Simulation summary

Task: estimate the r2SCAN result for rhombohedral KNaLiAs [No. 160].
Answer: effective mass of electrons 0.14 m₀

Q: What does PET-MAD-S 1.6 (machine-learned potential) give for triclinic Hg6S2Te3Se [No. 1]?
A: The heat of formation is -0.21 eV atom⁻¹.

Task: estimate the PBEsol result for orthorhombic LaCo2B2 [No. 70] (on the lattice of YCo2B2).
Answer: mean density of states in a window of roughly ±0.2 eV centred on EF 0.425 states/eV per atom

Q: What does PET-OMat-S (machine-learned potential) give for triclinic CaMg3P2N6 [No. 1] (remark: without LO-TO splitting)?
A: The maximum zone-center phonon frequency (no LO-TO splitting) is 983 cm⁻¹.

Task: estimate the HSE06 result for monoclinic InHgBi2As2 [No. 6] (on the lattice of CdHgBi2As2).
Answer: mean density of states in a window of roughly ±0.2 eV centred on EF 0.408 states/eV per atom

Q: What does HSE06 give for orthorhombic ordered Hf3Sc0.5In0.5N [No. 38]?
A: The mean density of states in a window of roughly ±0.4 eV centred on EF is 0.423 states/eV per atom and the mixing energy relative to Hf3InN and Hf3ScN in the Cmcm structure is 19.77 meV per atom.

Q: What does HISS+SOC give for hexagonal Sc3CuGa5 [No. 189]?
A: The calculated band gap is 0.00 eV.

Task: estimate the LDA result for orthorhombic GaB4P4Sb [No. 44].
Answer: mean density of states in a window of roughly ±0.2 eV centred on EF 0.036 states/eV per atom

Task: estimate the SOGGA result for tetragonal ordered InP0.5As0.25Sb0.25 [No. 82].
Answer: heat of formation -0.10 eV atom⁻¹

Q: What does PET-MAD-S 1.6+D3(BJ) (machine-learned potential) give for trigonal Rh3P3I5Br [No. 157]?
A: The atomic volume is 25.2 Å³ per atom.

Q: What does SCAN+rVV10 give for AlN [P42/mnm]?
A: The atomic volume is 10.7 Å³ per atom.
As measured, AlN (P63mc) has a volume of 10.43 Å³/atom (diffraction).

Q: What does N12 give for cubic Zn3GeN [No. 221]?
A: The atomic volume is 14.0 Å³ per atom.

Task: estimate the PBEsol result for ScAlN2 [P3m1] (+2% biaxial strain in the (11-20) plane, other dimensions held).
Answer: calculated direct band gap 3.179 eV

Q: What does HSE06 give for hexagonal niobium diboride (remark: doubtful: it includes the strain energy of another functional's geometry)?
A: The heat of formation is -0.81 eV atom⁻¹.
Measurements on it find a formation enthalpy of -181 kJ/mol (298 K, direct synthesis calorimetry).

Task: estimate the SevenNet-l3i5 (machine-learned potential) result for hexagonal ordered Na0.5Li0.5Se [No. 187].
Answer: elastic modulus C11 38.30 GPa, elastic modulus C12 16.67 GPa, elastic modulus C13 23.36 GPa, elastic modulus C33 72.95 GPa and elastic modulus C44 -1.68 GPa

Task: estimate the PET-OMAD-S (machine-learned potential) result for MoCuZn2 [P4/mmm].
Answer: heat of formation 0.01 eV atom⁻¹